First-principles data

Li2RhScO4 in P-3m1, at 5 GPa / DFT-PBEsol / theoretical min. direct gap 1.317 eV
Ti2MoWCN in Imm2, +0.5% biaxial strain in the (001) plane / DFT-PBE / unit cell dimension a 4.217 angstrom / unit-cell edge length b 4.298 angstrom / c 8.430 angstrom / ρ 8.728 g cm⁻³ / ⟨d$_{NN}$⟩ 2.040 angstrom / shortest C–neighbor distance in the first coordination shell 2.056 angstrom
InSbPAs in Pmm2 / DFT-PBEsol (remark: doubtful: it relaxed to a cell whose proportions differ from the given one's by over 8%) / near-Fermi-level density of states (DOS, window half-width ≈ 0.2 eV) 0.290 states/eV per atom / mean Fermi velocity ⟨v$_F$⟩ 7.252 10⁵ m/s
Li$_3$Cd in Fm$\bar{3}$m / revPBE / theoretical band gap E$_g$ 0.00 eV
Ba$_2$Ta$_2$O$_7$ in Fd$\bar{3}$m / PET-MAD-S 1.6 (machine-learned potential) / average volume per atom 14.8 Å³ per atom
rutile germanium(IV) oxide in P4$_2$/mnm, pressure: 5 GPa / GW (G0W0 from PBE) / theoretical band gap E$_g$ 3.62 eV; vs lab value: GeO2 (rutile, P42/mnm) at ambient pressure: band gap = 4.68 eV (10 K, optical absorption)
titanium orthosilicate in P6$_3$mc, at the lattice parameters of SnSiO$_4$ / AM05 / electron band mass 2.98 m_0
GeSnO$_4$ in Cmmm / DFT-PBEsol / electron band mass 0.19 m_0